Computed values

Sc<sub>3</sub>GaAl<sub>4</sub>N<sub>8</sub> (#8), +2% biaxial strain in the (010) plane by HSE06 => theoretical direct gap E<sub>g</sub>,dir 4.431 eV, energy relative to the unstrained structure 9.202 meV atom⁻¹, mean biaxial stress (tension positive) 6.284 GPa
Ni2CoAl4 (P4/mmm) by r²SCAN => enthalpy of formation -0.57 eV per atom
tin monoxide (#31), +3.6% shear strain between [001] and [010] by TASK => theoretical direct gap E<sub>g</sub>,dir 3.173 eV [experiment: unstrained SnO (P4/nmm): smallest direct gap = 2.27 eV]
carbonyl sulfide (#160), +2% biaxial strain in the (10-10) plane, other dimensions held by rVV10 (remark: doubtful) => reciprocal of the direction-averaged inverse hole effective mass 3.489 mₑ
C<sub>6</sub>H<sub>16</sub>Al<sub>2</sub>Cl<sub>4</sub>N<sub>2</sub> (#2), +1% uniaxial strain along [010], other dimensions held by LDA => theoretical direct gap E<sub>g</sub>,dir 5.696 eV
MnSnSe<sub>4</sub> (#10), spins up-up-down-down by LDA => magnetic moment per atom 0.00 μB per atom
Sn<sub>3</sub>Zn<sub>2</sub>Te<sub>5</sub> (#166), at 6 GPa by r²SCAN+rVV10 => theoretical bandgap 0.00 eV
CrPt<sub>3</sub> (#194), spins parallel by PBEsol => theoretical bandgap 0.00 eV
TiFeSn (#194) by RPA@r²SCAN (remark: doubtful: it includes the strain energy of another functional's geometry) => enthalpy of formation -0.20 eV per atom
CsCrSb<sub>2</sub>S<sub>7</sub> (#5) by HSE06 => cell volume per atom 31.6 Å^3/atom
indium vanadate (#88), +4.5% shear strain between [100] and [001] by r²SCAN => CBM effective mass 1.16 mₑ
Hf<sub>2</sub>TaVSi<sub>4</sub> (#25) by MACE-MPA-0 (machine-learned potential) (remark: without LO-TO splitting) => highest optical phonon frequency at Γ 378 cm^-1
MnCo2Zn3 (Cmmm) by MS0 => electronic density of states near the Fermi level (within about 0.2 eV) 0.487 states/eV per atom, DOS spin polarization near E<sub>F</sub> -48.30 %, largest local spin magnetic moment μ<sub>spin</sub> 3.467 μ_B
Ga<sub>6</sub>SeTe<sub>8</sub> (#156), on the lattice of Sb6SeTe8 by HSE06 => theoretical bandgap 0.00 eV
Ba<sub>5</sub>Ga<sub>5</sub>Sn (#187), +3.6% biaxial strain in the (0001) plane by HSEsol+SOC => electronic density of states near the Fermi level (within about 0.4 eV) 0.317 states/eV per atom
Ru<sub>7</sub>PtNi<sub>2</sub> (#156) by r²SCAN => unit cell dimension a 2.691 Å, unit-cell parameter c 21.04 Å, mass density 12.83 g/cm^3, mean nearest-neighbor separation 2.578 Å
Al2InGa5As7Sb (Pm), +1% uniaxial strain along [001] by MACE-MPA-0 (machine-learned potential) => energy relative to the unstrained structure 0.719 meV atom⁻¹, stress along the uniaxial loading direction (positive for tension) 0.918 GPa
Sr<sub>2</sub>GaP<sub>2</sub>O<sub>8</sub>F<sub>2</sub> (#14), -0.75% biaxial strain in the (001) plane by r²SCAN+D3(BJ)-ATM => energy relative to the unstrained structure 0.724 meV atom⁻¹, mean biaxial stress (tension positive) -1.225 GPa
Mo<sub>2</sub>AsN (#25) by PBEsol => electronic density of states near the Fermi level (within about 0.4 eV) 0.604 states/eV per atom
AgAlO2 (Pna21), +1% biaxial strain in the (001) plane by PET-MAD-S 1.6+D3(BJ) (machine-learned potential) => cell volume per atom 12.7 Å^3/atom [experiment: unstrained AgAlO2 (Pna21): volume = 12.73 Å³/atom (diffraction)]
GeBi<sub>2</sub>Te<sub>4</sub> (#166) by TASK => CBM effective mass 0.22 mₑ
Ca<sub>4</sub>Zn<sub>2</sub>N<sub>2</sub>BiSb (#123) by TM => electronic density of states near the Fermi level (within about 0.2 eV) 0.098 states/eV per atom
C<sub>2</sub>H<sub>12</sub>Al<sub>2</sub>N<sub>2</sub> (#14) by B3PW91 => theoretical direct gap E<sub>g</sub>,dir 6.215 eV
CClN (#107), at 4 GPa by PET-OMAD-S+D3(BJ) (machine-learned potential) => cell volume per atom 17.1 Å^3/atom [experiment: CClN (Pmmn) at ambient pressure: volume = 21.63 Å³/atom (diffraction)]